DFT results

NiCoPt5Fe3 in Pm
functional: TM
remark: doubtful: it includes the strain energy of another functional's geometry
heat of formation: -0.19 eV/atom

Pb2AgLiS3 in Cm
functional: r2SCAN
remark: without LO-TO splitting
highest phonon wavenumber at q = 0 (without LO–TO splitting): 387 1/cm

C24H18NPS in P-1, at 1 GPa
functional: rVV10
a-axis lattice constant: 9.427 Å
lattice parameter b: 9.399 Å
c-axis length: 10.71 Å
density ρ: 1.480 g/cm^3
mean nearest-neighbour distance: 1.171 Å
shortest bond length from N to its first coordination sphere: 1.419 Å
experimental value: C24H18NPS (P-1): a = 9.731, b = 9.785, c = 11.128 Å (single crystal, 293 K, single-crystal X-ray diffraction, on the paper's own axes)

Mn2B3 in P63/mmc
functional: r2SCAN
heat of formation: -0.11 eV/atom

Co7LiCu4 in Pmm2
functional: r2SCAN
mean density of states in a window of roughly ±0.4 eV centred on E_F: 0.693 states/eV per atom
spin polarisation near the Fermi level: -61.15 %
largest atomic spin magnetic moment: 1.840 μB

Pb6SSe4Te in P3m1, (0001) plane strained biaxially by +2.4%
functional: r2SCAN
ΔE vs. the undeformed cell: 7.485 meV/atom
average in-plane normal stress (+ tensile, − compressive): 1.661 GPa

In3Se in R-3m
functional: RPA@r2SCAN
heat of formation: -0.23 eV/atom

GaCo4Ru3 in P4/mmm
functional: MACE-MPA-0 (machine-learned potential)
mean atomic volume: 12.5 Å^3/atom

ReNbS3Se in P3m1
functional: r2SCAN+rVV10
density ρ: 6.544 g/cm^3
mean nearest-neighbour distance: 2.456 Å
a-axis lattice constant: 3.370 Å
c-axis length: 11.72 Å
mean distance d_avg of the 6 nearest atoms from the Re site: 2.405 Å

Ga3AgFe2 in P4/mmm
functional: r2SCAN
magnetic moment: 0.63 μB per atom

Mg4BC in P-3m1, P-3m1 configuration, 100% heteroatomic pairs
functional: PBEsol
mean density of states in a window of roughly ±0.4 eV centred on E_F: 0.286 states/eV per atom
energy per atom referenced to the P3m1 atomic arrangement: 0.011 meV/atom

InAlGa4N6 in Cmmm, +1.6% uniaxial strain parallel to [001]
functional: PET-OMat-S (machine-learned potential)
mean atomic volume: 10.3 Å^3/atom

SnZrSe2S2 in P-4, (110) plane strained biaxially by +0.8%
functional: PBEsol
remark: doubtful
m_h* (harmonic average over directions): 1.072 m₀

TiTa2SiC4 in P3m1, (10-10) plane strained biaxially by -1%
functional: HSE06
mean atomic volume: 12.7 Å^3/atom

carbon disulphide in P42/mnm, at 2 GPa
functional: rVV10
remark: doubtful
m_h* (harmonic average over directions): 0.737 m₀

C12H10Cl2HgN2O4 in P-1
functional: DD-r2SCANH
theoretical E_gap: 5.02 eV